Computed values

## (11-20) AlBN2 surface (#156), film thickness 5.7 Å
r2SCAN meta-GGA results
ionization energy: 5.27 eV

## AuNa2 (#140), neutral vacancy on the gold sublattice (V_Au), Na-rich limit, 24-atom supercell
DFT (PBEsol) results
defect formation energy: 0.45 eV

## PdNi (R-3m), (11-20) surface, 5.4 Å film
MEAM (force field) results
surface energy σ: 1.66 J/m2

## wurtzite ZnSe (P63mc), neutral C interstitial, 36-atom cell, Zn-rich
PET-OMat-S (machine-learned potential) results
defect formation energy: 5.02 eV

## Sb2Te3 (R-3m)
PBE+D3(BJ) results
cell volume per atom: 31.5 A^3/atom
measured: volume 31.24 Å³/atom (diffraction)

## NiCo3Si8 (#221), copper-for-nickel substitution (Cu_Ni), 1 of 4 replaced
DFT (PBE) results
remark: doubtful
electronic DOS in a window of about ±0.4 eV centered on the Fermi energy: 0.265 states/eV per atom

## MoSSe (Cm), neutral Mo vacancy (next to 2 S and 4 Se), 24-atom cell
PBE0 results
theoretical largest gap near E_F: 0.875 eV
theoretical E_LUMO − E_HOMO: 0.875 eV
measured: MoSSe (P3m1): band gap 1.96 eV (film, 1 layer, 13 K, scanning tunnelling spectroscopy)

## ordered Hf0.25Ti1.75N (#38)
r2SCAN+rVV10 results
electronic DOS in a window of about ±0.4 eV centered on the Fermi energy: 0.458 states/eV per atom